Calculated properties

- Mo3Cr3Si2 (R32): CHGNet 0.3.0 (machine-learned potential) volume 13 Å³ per atom
- rock-salt germanium monosulfide: PET-OMat-S (machine-learned potential) volume 20 Å³ per atom [experiment: GeS (Pnma): volume = 20.54 Å³/atom (diffraction)]
- AuGaSe2 (P3m1): PBE+D3(BJ) volume 23 Å³ per atom
- hexagonal gallium(III) nitride: PBEsol volume 11 Å³ per atom [experiment: volume = 11.52 Å³/atom (diffraction)]
- cubic CaTiO3 (Pm-3m): AM05 volume 11 Å³ per atom [experiment: CaTiO3 (Pnma): volume = 11.18 Å³/atom (diffraction)]
- zinc-blende indium(III) phosphide (F-43m): rSCAN volume 26 Å³ per atom [experiment: volume = 25.03 Å³/atom (diffraction)]
- NbZrV2Si4 (Pmm2), pressure: 8 GPa: PBEsol volume 14 Å³ per atom
- Ru3NiCuAl3 (Amm2), ε_biax = +1% in the (001) plane: PBE volume 13 Å³ per atom
- B2 LiHg: PW91 volume 17 Å³ per atom [experiment: volume = 17.76 Å³/atom (diffraction)]
- NbSF2 (P4/mmm), -4.5% biaxial strain in the (001) plane: MS2 volume 18 Å³ per atom
- TiHfCN (P4/mmm), -0.8% biaxial strain in the (100) plane: r²SCAN volume 11 Å³ per atom
- hematite (iron(III) oxide), magnetic ordering: ferromagnetic: r²SCAN volume 10 Å³ per atom [experiment: Fe2O3 (R-3c): volume = 10.09 Å³/atom (diffraction)]